Computed values

Calculations on BaAlSiH (P3m1) with DFT-PBE yield a unit cell dimension a of 4.329 Å, a c lattice constant of 5.213 Å, a mass density of 3.797 g/cc, an average nearest-neighbor distance of 2.152 Å, a minimum distance from Si to its nearest neighbors of 2.533 Å and a first-shell Si bond distance (max.) of 2.533 Å. Experiment gives it a = 4.309 Å (powder).

With PET-OMAD-S (machine-learned potential), we obtain for body-centered cubic palladium a structural energy difference ΔE relative to the fcc phase of 57.85 meV atom⁻¹.

With SevenNet-0 (machine-learned potential), we obtain for BaCaNb2O6 (P4/mmm) (remark: without LO-TO splitting) a top zone-centre optical mode of 651 cm⁻¹.

With Tersoff (force field), we obtain for 39R-silicon carbide (+4.5% biaxial strain parallel to (0001)) an atomic volume of 11.2 Å^3/atom. As measured, unstrained SiC (P3m1) has a volume of 10.35 Å³/atom (diffraction).